{"formula": "Zn2CoO3", "sg": "Cmc21, orthorhombic", "xc": "r²SCAN", "V/N [Å^3/atom]": 11.8}
{"formula": "KLiS2O7", "sg": "C2, monoclinic", "xc": "HSE", "enthalpy of formation [eV per atom]": -1.71}
{"formula": "Gd2Ir5SnB2", "sg": "P4/mbm, tetragonal", "xc": "r²SCAN", "G [GPa]": 92, "modulus of elasticity [GPa]": 242}
{"formula": "AlU3O6(OH)6", "sg": "R-3, rhombohedral", "xc": "r2SCAN+U", "enthalpy of formation [eV per atom]": -2.45}
{"formula": "AgCoCrS3", "sg": "P3m1, trigonal", "case": "element: Co", "xc": "PBEsol+U+V", "mean U_LR [eV]": 6.73, "average metal–ligand intersite Hubbard V from linear response [eV]": 0.62, "d-projected weight at the valence-band maximum (VBM) within PBEsol+U+V [%]": 18}
{"formula": "BaTh2Se5", "sg": "I4/mcm, tetragonal", "xc": "HSE06+D3", "enthalpy of formation [eV per atom]": -2.15}
{"formula": "Ru4SbTe7", "sg": "Pm, monoclinic", "xc": "vdW-DF-cx", "V/N [Å^3/atom]": 22.7}
{"formula": "potassium chromium trifluoride (KCrF3)", "sg": "P3121, trigonal", "case": "transition: Curie", "xc": "r2SCAN+U fit to orders, Monte Carlo", "Curie temperature from energy mapping [K]": 82}
{"formula": "Rb2BaOsO6", "sg": "R-3, rhombohedral", "xc": "HSE", "magnetic moment per atom [Bohr magnetons per atom]": 0.00}
{"formula": "TiCo5Si2", "sg": "P4/mmm, tetragonal", "xc": "r²SCAN", "V/N [Å^3/atom]": 11.2}
{"formula": "alpha-SnSe", "sg": "Pnma", "xc": "r2SCAN+rVV10", "mass per unit volume [g/cm^3]": 6.10, "energy above the convex hull of competing phases [meV atom⁻¹]": 5, "crystal binding energy relative to isolated atoms [eV per atom]": 3.56, "observed": "density 6.18 g/cm³ (orthorhombic distorted rock salt, 300 K), cohesive energy 619 kJ/mol (heats of formation)"}
{"formula": "ferric oxyhydroxide (FeO2H)", "sg": "P2/c, monoclinic", "xc": "r2SCAN+rVV10", "V/N [Å^3/atom]": 8.9, "observed": "FeO2H (Cmc21): volume 9.31 Å³/atom (diffraction)"}
{"formula": "barium borate (BaB2O4)", "sg": "P212121, orthorhombic", "case": "start: r²SCAN", "xc": "GW (G0W0 from r2SCAN)", "theoretical band-gap energy [eV]": 7.87, "observed": "BaB2O4 (R3c): band gap 6.2 eV (direct)"}
{"formula": "Pb2CdUO6", "sg": "P21/c, monoclinic", "xc": "r²SCAN", "enthalpy of formation [eV per atom]": -2.09}
{"formula": "CoMnS2", "sg": "Pna21, orthorhombic", "case": "transition: Curie", "xc": "r2SCAN linear response", "θ_CW (linear response) [K]": -938, "magnon band width W_mag (linear-response method) [meV]": 134, "spin stiffness D from linear-response theory [meV Å²]": 612}
{"formula": "Mg4Mn5(AsO4)6", "sg": "P21/c, monoclinic", "xc": "r²SCAN", "V/N [Å^3/atom]": 12.5}
{"formula": "Mn3HF5", "sg": "I41md, tetragonal", "xc": "a test of r2SCAN+U's magnetic order (no splitting calculated)", "average altermagnetic splitting ⟨ΔE⟩ from HSE06 [eV]": 0.000}
{"formula": "Mn2NiAl", "sg": "P4/mmm, tetragonal", "xc": "r2SCAN+rVV10", "V/N [Å^3/atom]": 12.8}
{"formula": "Li4MgRhO6", "sg": "C2, monoclinic", "xc": "r²SCAN", "maximum on-site magnetic moment [μ_B]": 1.25, "saturation magnetization [T]": 0.00, "lowest energy among non-FM spin configurations, referenced to FM [meV per magnetic atom]": -22}
{"formula": "Rb6O(O2)2", "sg": "R-3, rhombohedral", "xc": "r2SCAN+rVV10", "magnetic moment per atom [Bohr magnetons per atom]": 0.00}
{"formula": "Li4Ti3O8", "sg": "C2, monoclinic", "case": "element: Li", "xc": "r2SCAN+U", "theoretical energy gap E_g of the lithium-filled host [eV]": 0.88}
{"formula": "MgMn3Te4", "sg": "Pmma", "xc": "r2SCAN+rVV10", "mass per unit volume [g/cm^3]": 5.91, "energy above the convex hull of competing phases [meV atom⁻¹]": 13}
{"formula": "Gd(OH)2Cl·H2O", "sg": "C2/m, monoclinic", "xc": "r2SCAN+rVV10", "V/N [Å^3/atom]": 11.1}
{"formula": "TaPt2", "sg": "Immm", "xc": "r²SCAN", "B_0 [GPa]": 277}
{"formula": "EuCd2P2", "sg": "P-3m1, trigonal", "xc": "r²SCAN", "maximum on-site magnetic moment [μ_B]": 6.83, "saturation magnetization [T]": 0.70, "magnitude of the spin polarization at the Fermi level [%]": 99, "lowest energy among non-FM spin configurations, referenced to FM [meV per magnetic atom]": 2, "observed": "saturation moment per atom 1.38 μB (trigonal CaAl2Si2-type, 1.8 K, magnetometry)"}
{"formula": "KLi(N3)2", "sg": "C2, monoclinic", "xc": "r²SCAN", "enthalpy of formation [eV per atom]": -0.15}
{"formula": "Cs2ReCl2F4", "sg": "C2/m, monoclinic", "xc": "r2SCAN+rVV10", "magnetic moment per atom [Bohr magnetons per atom]": 0.00}
{"formula": "strontium bromide (SrBr2)", "sg": "Pnnm, orthorhombic", "xc": "r²SCAN", "magnetic moment per atom [Bohr magnetons per atom]": 0.00}
{"formula": "(NHCl2)(Cl2)", "sg": "C2/m, monoclinic", "xc": "r2SCAN+D3", "enthalpy of formation [eV per atom]": 0.02}
{"formula": "Li3TaS4", "sg": "P42/nmc, tetragonal", "xc": "r²SCAN", "theoretical band-gap energy [eV]": 1.95}
{"formula": "KTl2BiF6", "sg": "Fm-3m, cubic", "xc": "HSE", "theoretical smallest direct gap [eV]": 4.61}
{"formula": "1T-cobalt disulfide", "xc": "r2SCAN+rVV10", "mass per unit volume [g/cm^3]": 4.57, "crystal binding energy relative to isolated atoms [eV per atom]": 4.08, "total density of states (TDOS) at E_F [per eV per atom]": 0.72, "observed": "CoS2 (cattierite, Pa-3): density 4.8 g/cm³"}